Simulation summary

L12 FeNi3 (Pm-3m) / PBE / spin polarization P close to the Fermi level: -59.67 % / maximum site-projected spin moment: 2.914 μB; vs measured: ordered moment 2.97 μB (for Fe, neutron diffraction)
CrO2Pd (C2/m), neutral O vacancy, 32 atoms per supercell / LDA / spin polarization P close to the Fermi level: -5.99 % / net spin magnetization integrated over the cell: 0.146 μB / maximum site-projected spin moment: 2.017 μB
Ag (Fm-3m), Mn substituting for Ag, 1 in 27 / PBEsol / spin polarization P close to the Fermi level: -5.68 % / net spin magnetization integrated over the cell: 4.706 μB / maximum site-projected spin moment: 4.274 μB
Co3Ge2Nb3Si (P-62m) / PBE / spin polarization P close to the Fermi level: -2.20 % / maximum site-projected spin moment: 0.451 μB
(11-20)-oriented CoNi surface (R-3m), 4.9-Å-thick slab / PBEsol (remark: doubtful) / spin polarization P close to the Fermi level: -74.67 %
CoTiO3 (R-3) / PBE / spin polarization P close to the Fermi level: -99.41 % / maximum site-projected spin moment: 2.448 μB; vs measured: ordered moment 3.08 μB (for Co, at 1.5 K, by neutron diffraction, on a powder)
(001)-oriented GeMgMn surface (P4/nmm), 6.4-Å-thick slab / PBE (remark: doubtful) / spin polarization P close to the Fermi level: -48.27 %
Co2Si2Th (I4/mmm) / r2SCAN (remark: doubtful: the average over energy may be far from the value at the Fermi level itself, and can even change the other way) / spin polarization P close to the Fermi level: 22.22 %
(001)-oriented B20-type manganese monogermanide surface, 7.0-Å-thick slab / PBEsol / spin polarization P close to the Fermi level: 3.25 % / maximum site-projected spin moment: 2.863 μB
FeNi, thin (110)-oriented layer, slab thickness ca. 9 Å, Miller indices {100} referred to the underlying cubic lattice / PW91 (remark: doubtful) / spin polarization P close to the Fermi level: -68.34 %
NiPd (P4mm), Ag at the Pd position (site 2 of 3), 16.7% Ag doping / LDA (remark: doubtful: the average over energy may be far from the value at the Fermi level itself, and can even change the other way) / spin polarization P close to the Fermi level: -54.88 %
Co2NbNi (P4/mmm), Zr at the Nb position, 12.5% Zr doping / PBEsol (remark: doubtful: the average over energy may be far from the value at the Fermi level itself, and can even change the other way) / spin polarization P close to the Fermi level: -36.06 %
BaMn2Sb2 (I4/mmm), (101) surface, 4.2 Å film / PBEsol (remark: not the ground state) / spin polarization P close to the Fermi level: -30.15 % / maximum site-projected spin moment: 3.257 μB
Co3Fe2Ni3 (P-4m2) / PBEsol (remark: doubtful: the average over energy may be far from the value at the Fermi level itself, and can even change the other way) / spin polarization P close to the Fermi level: -41.17 %
FeMnNi (P3m1), neutral Ni vacancy, 27 atoms per supercell / r2SCAN / spin polarization P close to the Fermi level: -19.13 % / maximum site-projected spin moment: 2.834 μB
(10-10)-oriented NiAs-type chromium antimonide surface (P6_3/mmc), 3.5-Å-thick slab / PBE (remark: doubtful: a reported test of magnetic order or of stability may not show what is said of it) / spin polarization P close to the Fermi level: 31.45 %
iron platinum, thin (110)-oriented layer, ~11 Å thick ({100} of the parent cubic lattice), outermost Fe replaced by Si / PBEsol (remark: doubtful) / spin polarization P close to the Fermi level: -23.76 %
Heusler AlCo2V, neutral Co vacancy, 32 atoms per supercell / r2SCAN (remark: doubtful: the average over energy may be far from the value at the Fermi level itself, and can even change the other way) / spin polarization P close to the Fermi level: 73.47 %
C1b MnPtSb, Ga at the Sb position, substitution level 1/8 / PBEsol (remark: doubtful: the average over energy may be far from the value at the Fermi level itself, and can even change the other way) / spin polarization P close to the Fermi level: 51.60 %
Br2Cr2ISb (Pmm2), two-dimensional (2D) nanosheet, 2L / r2SCAN / spin polarization P close to the Fermi level: 85.33 % / maximum site-projected spin moment: 3.693 μB
(110)-oriented Fe2PdPt surface (Pmmm), 6.5-Å-thick slab / PBE (remark: doubtful) / spin polarization P close to the Fermi level: -65.02 %
(11-20)-oriented CuNi surface (P-6m2), 4.9-Å-thick slab / PBEsol (remark: doubtful) / spin polarization P close to the Fermi level: -59.67 % / maximum site-projected spin moment: 0.510 μB
O4SnV (Cmmm), neutral vanadium vacancy, 24 atoms per supercell / LAK / spin polarization P close to the Fermi level: -79.20 % / net spin magnetization integrated over the cell: 1 μB / maximum site-projected spin moment: 0.448 μB
Al3Ir2Mn3 (P-6m2), Zn at the Al position (9-fold site), 16.7% Zn doping / PBE (remark: doubtful: the average over energy may be far from the value at the Fermi level itself, and can even change the other way) / spin polarization P close to the Fermi level: -13.47 %
(001)-oriented Cu2MnSn surface (Cmcm), 4.3-Å-thick slab / r2SCAN (remark: doubtful) / spin polarization P close to the Fermi level: 18.13 %
NaO4TiW, two-dimensional (2D) nanosheet / PBEsol (remark: doubtful: the average over energy may be far from the value at the Fermi level itself, and can even change the other way) / spin polarization P close to the Fermi level: 27.59 %
beta-titanium(III) chloride, neutral Ti self-interstitial, 24 atoms per supercell / r2SCAN+rVV10 (remark: doubtful) / spin polarization P close to the Fermi level: 36.92 %
RhCu (P-6m2), (11-20) surface, 5.3 Å film / LDA (remark: doubtful) / spin polarization P close to the Fermi level: -11.01 % / maximum site-projected spin moment: 0.572 μB
CoFe, thin (100)-oriented layer, thickness of about 8 Å, with substitution of the outermost Fe by Pt / LDA (remark: doubtful) / spin polarization P close to the Fermi level: -71.33 %
O7RuSr3V (I4mm), neutral vanadium self-interstitial, 24 atoms per supercell / PBE / spin polarization P close to the Fermi level: 67.53 %
(110)-oriented CoFeScTa surface (P4mm), 6.5-Å-thick slab / PBE (remark: doubtful) / spin polarization P close to the Fermi level: 8.68 %
AuCoCuIn (F-43m), Al at the Au position, 25% Al doping / r2SCAN (remark: doubtful) / spin polarization P close to the Fermi level: -42.43 % / maximum site-projected spin moment: 1.436 μB